First-principles data

r2SCAN run on Hf2TiMoN4 (No. 99), external pressure of 9 GPa finished: volume change = -2.998 %
PBE run on CsTlTiCl6 (No. 156) finished: atomic volume = 32.5 A^3/atom
PBEsol run on hexagonal Pd2Ge (P-62m), +1.5% biaxial strain in the (0001) plane finished: unit-cell parameter a = 6.803 Å, length of lattice vector c = 3.307 Å, D_calc = 10.73 g/cm³, average nearest-neighbor distance ⟨dNN⟩ = 2.536 Å, minimum first-shell coordination distance d_min of Ge = 2.488 Å, d_max from Ge to its first coordination shell = 2.681 Å; vs experimental value: unstrained Pd2Ge (Fe2P type, P-62m): a = 6.712, c = 3.408 Å, density = 10.69 g/cm³ (X-ray density)
PET-OMat-S (machine-learned potential) run on BaSrTiPbO6 (No. 25), +1.6% biaxial strain parallel to (001) finished: strain energy per atom = 5.192 meV/atom, mean in-plane stress σ∥ (positive = tensile) = 3.437 GPa
PBEsol run on rock-salt ScS (No. 225), +2% biaxial strain parallel to (001) finished: lowest zone-center optical phonon frequency (negative if imaginary) = 285.0 cm^-1
EAM (force field) run on FePt9 (No. 187) finished: polycrystalline shear modulus in the Voigt-Reuss-Hill approximation = 60.55 GPa, E_Hill = 168.6 GPa, c11 = 383.6 GPa, c12 = 247.8 GPa, c13 = 193.8 GPa, c33 = 327.2 GPa
r2SCAN run on Na3PO4 (No. 121) (remark: doubtful) finished: hole effective mass (harmonic mean over directions) = 7.332 m0
PBE run on wurtzite SnC finished: atomic volume = 16.3 A^3/atom
PBE run on zincite (ZnO), +2.4% strain along [0001], no Poisson relaxation (remark: without LO-TO splitting) finished: maximum zone-center phonon frequency (no LO-TO splitting) = 494 cm^-1; vs experimental value: unstrained ZnO (P63mc): highest zone-centre phonon = 551.7 cm⁻¹ (single crystal, 10 K, inelastic neutron scattering)
MACE-MPA-0 (machine-learned potential) run on Li4NbCu3O8 (No. 12) finished: atomic volume = 10.0 A^3/atom
PBE run on FeNi3Si2 (No. 164) finished: unit-cell parameter a = 3.895 Å, length of lattice vector c = 5.004 Å, D_calc = 7.276 g/cm³, average nearest-neighbor distance ⟨dNN⟩ = 2.341 Å, minimum first-shell coordination distance d_min of Ni = 2.260 Å, d_max from Ni to its first coordination shell = 2.636 Å
LDA run on TaIrAl2 (No. 119), +2.4% strain applied along the [110] axis (remark: doubtful: it includes the strain energy of another functional's geometry) finished: strain energy per atom = 10.52 meV/atom
PBE+U run on KLaCrO3 (No. 5) finished: magnetic moment = 0.00 Bohr magnetons per atom
PBE run on AuAlSe2, free-standing 2D crystal, strained +3% along both in-plane axes (remark: doubtful) finished: VBM depth below vacuum = 5.41 eV
PBEsol run on pre-perovskite PbTiO3 (I4/m) finished: atomic volume = 14.5 A^3/atom; vs experimental value: volume = 14.65 Å³/atom (293 K, diffraction)
PBE run on wurtzite LiCl, external pressure of 4 GPa finished: unit-cell parameter a = 3.773 Å, length of lattice vector c = 5.989 Å, D_calc = 1.907 g/cm³, average nearest-neighbor distance ⟨dNN⟩ = 2.287 Å, minimum first-shell coordination distance d_min of Cl = 2.287 Å, d_max from Cl to its first coordination shell = 2.297 Å; vs experimental value: LiCl (Fm-3m) at ambient pressure: density = 2.1 g/cm³ (298 K); LiCl (P63mc): a = 3.852, c = 6.118 Å (film, 223 K, powder X-ray diffraction)
HSE06@PBE run on PbZnSnSe4 (No. 82), +2% strain along [001], no Poisson relaxation finished: computed Eg = 1.21 eV
LDA run on Fe3AlH (Pm-3m), -2.4% uniaxial strain along [110], other dimensions held finished: average DOS within approximately ±0.2 eV of the Fermi level = 1.095 states/eV per atom, spin polarization around the Fermi energy = -43.57 %, maximum spin magnetic moment on a single atom = 1.877 Bohr magnetons
PBE run on CaAl2HfO6 (No. 155), external pressure of 5 GPa finished: atomic volume = 9.8 A^3/atom
rev-vdW-DF2 run on ordered GeS0.25Se0.75 (No. 25) finished: D_calc = 5.208 g/cm³, average nearest-neighbor distance ⟨dNN⟩ = 2.493 Å, unit-cell parameter a = 3.985 Å, b-axis lattice constant = 4.011 Å, length of lattice vector c = 11.16 Å, d_avg (Ge site to first-shell neighbours) = 2.744 Å
LDA run on Au3Ag3Sn2 (Amm2), -2.4% biaxial strain in the (001) plane finished: mean in-plane stress σ∥ (positive = tensile) = -2.382 GPa
EAM (force field) run on WMoAl10 (P312), at 8 GPa finished: atomic volume = 15.5 A^3/atom
LDA run on MoV3O8 (C2/m) finished: magnetic moment = 0.00 Bohr magnetons per atom
LDA run on Sn3SO6 (No. 63), in the Pb3SO6 lattice (remark: doubtful) finished: hole effective mass (harmonic mean over directions) = 4.261 m0
r2SCAN run on Ge2N2O (No. 36) finished: d_max from N to its first coordination shell = 1.834 Å
PET-OMat-S (machine-learned potential) run on zinc-blende FeN (F-43m) finished: atomic volume = 9.4 A^3/atom; vs experimental value: volume = 9.99 Å³/atom (diffraction)
vdW-DF run on AgCuAl2 (No. 8), +1.6% strain applied along the [001] axis finished: atomic volume = 16.4 A^3/atom
PBE run on Sn2GeS3 (P-3m1) finished: atomic volume = 23.6 A^3/atom
PBE run on CoPdGeSi (Pm) finished: atomic volume = 14.2 A^3/atom
PBEsol run on Ni2Cu (No. 225), external pressure of 20 GPa finished: unit-cell parameter a = 5.165 Å, D_calc = 8.720 g/cm³, average nearest-neighbor distance ⟨dNN⟩ = 2.237 Å, mean bond length between the Ni site and its 4 nearest neighbours = 2.237 Å
PET-OMat-S (machine-learned potential) run on In2GaAs3 (No. 119), -2.4% biaxial strain parallel to (001) finished: atomic volume = 27.0 A^3/atom
optB88-vdW run on Ba3ZrTi2O9 (No. 123), +4.5% shear deformation between [110] and [001] finished: electron band mass = 0.65 m0